First-principles data

Ni$_{x}$Pd$_{1-x}$Ge (x = 0.5) (Pnma, no. 62), statistically disordered mixed crystal
functional: DFT (r2SCAN)
V/N: 14.8 Å^3/atom

Gd$_{x}$Y$_{1-x}$NbO$_{4}$ (x = 0.75) (C2/c, no. 15), statistically disordered mixed crystal
functional: DFT (r2SCAN)
V/N: 12.6 Å^3/atom

Cu$_{7}$Ni (Fm$\bar{3}$m, no. 225)
functional: DFT (r2SCAN)
V/N: 11.3 Å^3/atom

Bi$_{2}$O$_{2}$Te$_{0.25}$Se$_{0.75}$ (I4/mmm, no. 139), statistically disordered mixed crystal
functional: DFT (r2SCAN)
V/N: 19.1 Å^3/atom

Ir$_{2}$Yb (Fd$\bar{3}$m, no. 227)
functional: DFT (r2SCAN)
V/N: 17.6 Å^3/atom
experimental value: volume = 17.37 Å³/atom (diffraction)

V$_{3}$Ge$_{0.5}$Ga$_{0.5}$ (Pm$\bar{3}$n, no. 223), statistically disordered mixed crystal
functional: DFT (r2SCAN)
V/N: 13.6 Å^3/atom

Sr$_{x}$Ba$_{1-x}$O$_{2}$ (x = 0.743) (I4/mmm, no. 139), statistically disordered mixed crystal
functional: DFT (r2SCAN)
V/N: 15.0 Å^3/atom

indium(II) oxide (I4/mmm, no. 139)
functional: DFT (r2SCAN)
V/N: 18.2 Å^3/atom

Ni$_{2}$O$_{6}$SbSc (R3, no. 146)
functional: r²SCAN+U
V/N: 10.9 Å^3/atom

aluminum orthotantalate (Pbcn, no. 60)
functional: DFT (r2SCAN)
V/N: 10.0 Å^3/atom
experimental value: volume = 10.06 Å³/atom (diffraction)

double perovskite BaLaMn$_{2}$O$_{6}$
functional: r²SCAN+U
V/N: 12.0 Å^3/atom

chromous fluoride (P2$_{1}$/c, no. 14)
functional: r²SCAN+U
V/N: 13.1 Å^3/atom
experimental value: volume = 12.96 Å³/atom (diffraction)

trinickel tetrasulfide (Fd$\bar{3}$m, no. 227)
functional: DFT (r2SCAN)
V/N: 14.9 Å^3/atom
experimental value: volume = 16.05 Å³/atom (diffraction)

C$_{2}$CoSc (P4/nmm, no. 129)
functional: DFT (r2SCAN)
V/N: 10.0 Å^3/atom

Ba$_{2}$O$_{5}$W (Pnma, no. 62)
functional: DFT (r2SCAN)
V/N: 15.3 Å^3/atom

LaTi0.5Y0.5O3 (Pnma), random alloy
functional: r²SCAN+U
V/N: 14.0 Å^3/atom

beta-calcium tetraborate
functional: DFT (r2SCAN)
V/N: 8.1 Å^3/atom

BaZr0.095Ti0.905O3 (Pm-3m), random alloy
functional: DFT (r2SCAN)
remark: The cell didn't keep the structure that is given, since the atoms of one kind of site moved 0.13 Å together, so its values are those of a distorted form
V/N: 13.2 Å^3/atom

As$_{4}$Sc$_{5}$Se (Immm, no. 71)
functional: DFT (r2SCAN)
V/N: 20.5 Å^3/atom

Ni0.75Fe2.25P (I-4), random alloy
functional: DFT (r2SCAN)
V/N: 11.3 Å^3/atom

Ga$_{x}$Sc$_{1-x}$TaO$_{4}$ (x = 0.25) (P2/c, no. 13), statistically disordered mixed crystal
functional: DFT (r2SCAN)
V/N: 11.4 Å^3/atom

LiBH$_{4}$·H$_{2}$O (P2$_{1}$/c, no. 14)
functional: r²SCAN+rVV10
V/N: 8.8 Å^3/atom

Mo(Te$_{1-x}$O$_{x}$)$_{2}$ (x = 0.0665) (P6$_{3}$/mmc, no. 194), statistically disordered mixed crystal
functional: r²SCAN+rVV10
remark: The cell didn't keep the structure that is given, since its atoms moved up to 0.9 Å from their sites, so its values are those of a distorted form
V/N: 25.1 Å^3/atom

Ba$_{2}$Ge$_{2}$RhRu (P$\bar{4}$m2, no. 115)
functional: r²SCAN+rVV10
V/N: 25.9 Å^3/atom